First-principles data

Calculations on ordered Ge₀.₄Si₀.₆ [Imm2] (+1% axial strain in the [001] direction) with PBEsol yield a hole mass (harmonic mean over directions) of 0.163 m_e, an energy relative to the unstrained cell of 0.703 meV/atom and a uniaxial stress, positive in tension of 1.118 GPa.

Calculations on FeB-type TiSi [Pnma] with PBE yield a density of states within about 0.2 eV of the Fermi level of 0.297 states/eV per atom.

Calculations on LiGaAsCl [I212121] (+1% biaxial strain in the (010) plane) with PET-MAD-S 1.6+D3(BJ) (machine-learned potential) yield a volume of 22.4 Å³ per atom.

When InPd2La (P63/mmc) is measured, the volume is 21.84 Å³/atom (293 K, diffraction). Calculations on InPd₂La [P6₃/mmc] with PBEsol yield a volume of 21.3 Å³ per atom.

With PET-OMat-S (machine-learned potential), we obtain for willemite-II Si3N4 [I-43d] an energy relative to the P63/m structure of 95.31 meV/atom.

Calculations on Sr2NiMoO6 [I4/m] (+3% uniaxial strain along [100], other dimensions held) with PET-OMat-S (machine-learned potential) yield an energy relative to the unstrained cell of 7.346 meV/atom and a uniaxial stress, positive in tension of 6.047 GPa.

Calculations on Zr3Sn [Fm-3m] (on the lattice of Ti3Sn) with PBE yield a lowest optical phonon at the zone centre (negative if imaginary) of 164.3 cm⁻¹.

With LDA, we obtain for WMo3Te8 [Pm] (-1% biaxial strain in the (001) plane) a density of states within about 0.4 eV of the Fermi level of 0.339 states/eV per atom.

Calculations on NbTaNa₂O₆ [Fm3̄m] with SCAN yield an electron effective mass of 0.43 electron masses.

With r2SCAN, we obtain for NiTi₇Si₈ [Pm] (under biaxial strain of +1.2% in the (001) plane) a density of states within about 0.4 eV of the Fermi level of 0.573 states/eV per atom, an energy relative to the unstrained cell of 3.108 meV/atom and a mean in-plane stress, positive in tension of 2.602 GPa.

Calculations on TiZrHfSiO₈ [I4̄m2] (under biaxial strain of -1% in the (110) plane) with r2SCAN yield a calculated band gap of 4.23 eV.

With r2SCAN, we obtain for ordered Hf₀.₂₅Ti₀.₇₅O₂ [C2/m] (remark: doubtful) an electron effective mass of 1.00 electron masses.

Calculations on Ga₂AlP₃ [P3m1] (keeping the AlGa₂As₃ lattice) with GLLB-SC yield a calculated smallest direct gap of 2.104 eV.

With r2SCAN, we obtain for an isolated sheet of WTaSe₄ a work function of 5.44 eV.

Experimentally, unstrained CoSi (P213) has a bulk modulus of 207 GPa. With PET-OMAD-S (machine-learned potential), we obtain for B20 CoSi [P2₁3] (keeping the CoGe lattice) a bulk modulus of 108 GPa.

With PBE, we obtain for Sn₄As [I4/mmm] (keeping the Bi₄As lattice) a density of states within about 0.2 eV of the Fermi level of 0.593 states/eV per atom.